## 2H-stannic sulfide, two-dimensional structure, 5-layer-thick film
PBE0@PBE results
electron affinity χ: 4.67 eV
experiment: SnS2 (P-3m1): electron affinity = 4.16 eV (single crystal, 300 K, slight surface contamination, possible band bending, XPS and IPES)

## Pb3S2Se in I4/mmm, (110) surface, 6.0 Å film
LDA results
electron affinity χ: 3.36 eV

## MgZnO2 in R-3m, No. 166, (11-20)-oriented surface, 6.1 Å thick film
PBE0@PBE results
electron affinity χ: 3.26 eV

## NaCrSe2, (11-20) film, about 8 Å thick (on the ordered crystal's own axes), with Hg for the outermost Na
PBE results
electron affinity χ: 4.94 eV

## ZnTe (zinc telluride), (110)-oriented surface, 13.1 Å thick film
LDA results
electron affinity χ: 3.47 eV
experiment: ZnTe (F-43m): electron affinity = 3.53 eV

## BAs (boron monoarsenide) in P63/mmc, No. 194, two-dimensional structure, 3-layer-thick film
rev-vdW-DF2 results
electron affinity χ: 5.02 eV

## SnBiSbTe4 in R3m, sheet, 2 layers
LAK results
remark: doubtful
electron affinity χ: 4.12 eV

## zinc-blende GaAs in F-43m, (110) surface, 8.2 Å film
PBE results
electron affinity χ: 3.88 eV
experiment: electron affinity = 4.07 eV (single crystal, (110) face, photoelectric threshold minus gap)

## Al2TeSe, two-dimensional structure
PBEsol results
remark: doubtful
electron affinity χ: 3.74 eV

## SnGe in F-43m, No. 216, (110)-oriented surface, 6.5-Å-thick slab passivated with hydrogen
PBE+D3(BJ) results
electron affinity χ: 3.63 eV

## InP (indium monophosphide), (110)-oriented surface, 4.2 Å thick film
PBEsol results
electron affinity χ: 3.70 eV
experiment: electron affinity = 4.4 eV ((110) face, derived from the photoelectric threshold)

## InTe (indium(II) telluride) in P63/mmc, No. 194, two-dimensional structure, 2-layer-thick film
HSE06@PBE results
electron affinity χ: 3.87 eV

## SnGe4Si in P3m1, No. 156, (11-20)-oriented surface, 4.1-Å-thick slab passivated with hydrogen
LDA results
electron affinity χ: 3.27 eV

## BP (boron monophosphide), two-dimensional structure
revPBE+D3(BJ) results
electron affinity χ: 4.13 eV

## β-GaSe in P63/mmc, sheet, 2 layers
PBE+D3(BJ) results
electron affinity χ: 3.95 eV
experiment: GaSe (phase not stated): electron affinity = 3.35 eV

## TiSn2S6, two-dimensional structure
HSE06 results
remark: doubtful: the step to a band edge, which was taken from another method's bands, may not hold here
electron affinity χ: 5.50 eV

## diamond cubic Si in Fd-3m, (110) surface, 13.6 Å film, hydrogen-capped
SCAN results
electron affinity χ: 3.68 eV

## PdSeS in Pca21, (100) surface, 5.8 Å film
r2SCAN results
electron affinity χ: 4.67 eV

## HfS2 (hafnium(IV) sulfide), two-dimensional structure
HSE06@PBE results
electron affinity χ: 4.73 eV

## chalcopyrite CuInSe2 in I-42d, (110) surface, 10.2 Å film
PBE results
electron affinity χ: 4.40 eV
experiment: CuInSe2 (chalcopyrite, I-42d): electron affinity = 4.58 eV (300 K)

## Hf2N2O in I4/mmm, No. 139, (101)-oriented surface, 7.4 Å thick film
PBEsol results
electron affinity χ: 2.43 eV

## SrI2 in Pnma, (100) surface, 18.9 Å film
PBE results
electron affinity χ: 2.42 eV

## WMoO6 in Pmc21, No. 26, two-dimensional structure, 3-layer-thick film
HSE06@PBE results
remark: doubtful
electron affinity χ: 8.07 eV

## InGaSSe in R3m, No. 160, two-dimensional structure, 1L
PBE results
remark: doubtful
electron affinity χ: 4.51 eV

## Ga3PAs2 in I-4m2, No. 119, (100)-oriented surface, 4.0 Å thick film
r2SCAN+D3(BJ) results
electron affinity χ: 3.64 eV

## wurtzite gallium monophosphide, (10-10)-oriented surface, 13.4 Å thick film
PBE results
electron affinity χ: 3.85 eV
experiment: GaP (cubic, F-43m): electron affinity = 4 eV

## A-type lanthanum sesquioxide, (0001)-oriented surface, 12.1 Å thick film
PBEsol results
electron affinity χ: 1.54 eV
experiment: La2O3 (P-3m1): electron affinity = 1.9 eV

## CdZnBr4 in C2/m, sheet, 1 layer
HSE06@PBE results
electron affinity χ: 3.39 eV

## SbAsO4, Cl substituting for O (site 3 of 3) in a sheet, 1 in 16
r2SCAN results
remark: doubtful
electron affinity χ: 4.65 eV

## GaS (gallium monosulfide) in R-3m, No. 166, two-dimensional structure, 3-layer-thick film
PBE+D3(BJ) results
electron affinity χ: 4.00 eV

## SnMgO2 in Aem2, No. 39, two-dimensional structure, 1L
LDA results
electron affinity χ: 3.53 eV

## θ-Al2O3 in C2/m, (100) surface, 22.7 Å film
LDA results
electron affinity χ: 2.60 eV
experiment: Al2O3 (amorphous): electron affinity = 3 eV